We ran PBEsol on TaMo8 (I4/mmm) (at 3 GPa) (remark: doubtful: the k-mesh, or the interpolation on it, may be too coarse) and found that its density of states within about 0.2 eV of the Fermi level is 0.551 states/eV per atom.
When Al1 Ru3 Ti4 (Pmmm) is calculated with r2SCAN, the volume is 14.8 Å³ per atom.
When O8 Si1 Sr1 Ta1 V1 (P3) is calculated with mBEEF, the volume is 14.2 Å³ per atom.
When Ag1 Al3 Cd4 (P4/mmm) is calculated with PET-MAD-S 1.6 (machine-learned potential), the elastic constant C44 is 12.82 GPa, the Poisson's ratio (Hill average) is 0.382, the longitudinal speed of sound in a polycrystal is 3.760 km/s, the transverse speed of sound in a polycrystal is 1.645 km/s and the elastic Debye temperature is 207.2 K.
In the lab, unstrained TaCo2 (Fd-3m) shows a volume of 12.59 Å³/atom (diffraction). We ran EAM (force field) on C14 TaCo2 (P63/mmc) (+1% biaxial strain in the (0001) plane) and found that its volume is 13.2 Å³ per atom.
When Mg2 Ni1 O4 (Cmmm) (on the lattice of Mg2PdO4) is calculated with LDA, the hole mass (harmonic mean over directions) is 3.222 m_e.
When C2H6N10S2 (P-1) (at 6 GPa) is calculated with r²SCAN+D3(BJ)-ATM, the computed smallest direct gap is 2.034 eV.
We ran vdW-DF on Cu3 Mo1 Ni3 Ru1 (Amm2) and found that its magnetic moment is 0.16 μB per atom.
We ran HSE06 on Mo3 W1 (Fm-3m) (at 5 GPa) and found that its volume is 15.3 Å³ per atom.
We ran r²SCAN+SOC on ZrRhPdAg (Pmmm) and found that its density of states within about 0.2 eV of the Fermi level is 0.203 states/eV per atom.
We ran PBEsol on P2 Pt10 Sn1 Ti1 (I4/mmm) and found that its volume is 15.3 Å³ per atom.
When O4 Ta1 Ti1 (Cmc2_1) is calculated with r2SCAN, the magnetic moment is 0.17 μB per atom.
We ran r2SCAN on Fe1 La2 Mg1 S6 (R-3) (remark: doubtful) and found that its formation energy is -1.59 eV per atom.
When Al1 La2 O6 Sc1 (P-6m2) is calculated with HSE06, the density is 4.232 g/cm³, the mean distance to the nearest neighbour is 2.135 Å, the lattice constant a is 5.873 Å, the lattice constant c is 5.857 Å and the mean distance from the Al site to its 6 nearest neighbours is 2.062 Å.
When Al1 Cu4 Sc5 (P4/mmm) (+4.5% uniaxial strain along [100], other dimensions held) is calculated with r²SCAN+D3(BJ)-ATM, the density of states within about 0.2 eV of the Fermi level is 0.672 states/eV per atom.
Experiment gives unstrained Co1 Pt3 (L1_2 ordered, Pm-3m) an ordered moment of 1.64 μB (for Co, bulk, chemically ordered, polarized neutron scattering). We ran BEEF-vdW on Co1 Pt3 (Pm-3m) (+1.5% uniaxial strain along [110]) and found that its largest spin moment on one atom is 2.047 μB and its uniaxial stress, positive in tension is 3.126 GPa.
We ran r2SCAN on NbW2Mo8 (C2/m) (-2.4% biaxial strain in the (010) plane, other dimensions held) and found that its mean distance to the nearest neighbour is 2.684 Å, its shortest distance from Nb to its first shell of neighbours is 2.711 Å and its longest distance from Nb to its first shell of neighbours is 2.721 Å.
We ran PBEsol on Mn4Co2GaSi (P-4m2) (remark: doubtful) and found that its density of states within about 0.2 eV of the Fermi level is 0.524 states/eV per atom, its spin polarisation near the Fermi level is 93.83 % and its largest spin moment on one atom is 2.616 μB.
We ran r2SCAN on Ag2 Ga1 Mn1 Se4 (Ama2) and found that its magnetic moment is 0.53 μB per atom.
When C2 Ge5 Si5 (Cm) is calculated with PET-OMat-S (machine-learned potential), the lowest optical phonon at the zone centre (negative if imaginary) is 47.31 cm⁻¹.
We ran GW (G0W0 from r²SCAN) on Al4CO4 (aluminium tetraoxycarbide) (Cmc2_1) (+6.75% shear strain between [010] and [100]) and found that its computed band gap is 5.96 eV.
We ran PBEsol on C4 Ga4 Li1 Na3 (P-6m2) and found that its formation energy is 0.36 eV per atom.
We ran PBEsol on Pd1 Sn1 Zr6 (P3) and found that its volume is 20.6 Å³ per atom.
When Ge1 Li2 Se4 Sr1 (I-42m) (at 1.5 GPa) is calculated with r2SCAN, the onset of strong absorption (10 per μm) is 3.255 eV, the reflectance at 589 nm is 20.03 %, the refractive index at 589 nm is 2.620, the extinction coefficient at 589 nm is 0.005, the refractive index at 193 nm is 2.046 and the extinction coefficient at 193 nm is 1.918.
When In12C2P3N (P1) (-1.2% biaxial strain in the (001) plane) is calculated with r2SCAN, the volume is 20.4 Å³ per atom.
When unstrained CuCr2Se4 (Fd-3m) is measured, the volume is 19.72 Å³/atom (293 K, diffraction). We ran PET-OMat-S (machine-learned potential) on spinel CuCr2Se4 (-2.25% uniaxial strain along [111]) and found that its volume is 19.9 Å³ per atom.
When Ir1 S2 Tl1 (P6_3/mmc) is calculated with PBEsol, the formation energy is -0.39 eV per atom.
We ran rVV10 on C20H14N2S6 (P21/c) (at 1.5 GPa) and found that its computed smallest direct gap is 0.609 eV.
We ran MACE-MPA-0 (machine-learned potential) on Co1 Mo2 Rh1 (P4/mmm) and found that its shear modulus (Hill average) is 126.9 GPa, its Young's modulus (Hill average) is 329.5 GPa, its elastic constant C11 is 382.7 GPa, its elastic constant C12 is 239.8 GPa, its elastic constant C13 is 191.7 GPa and its elastic constant C33 is 434.0 GPa.
When tetragonal WO3 (P4/ncc) (+1.5% uniaxial strain along [001]) is calculated with PBEsol, the onset of strong absorption (10 per μm) is 1.927 eV.
When Hf5 W1 Zn2 (I4/mmm) is calculated with HISS (remark: doubtful: the cell is unstable against strain in DFT), the bulk modulus is 135 GPa.
We ran HSE06 on Ba1 Mo1 O6 P1 (P-31c) and found that its magnetic moment is 0.11 μB per atom.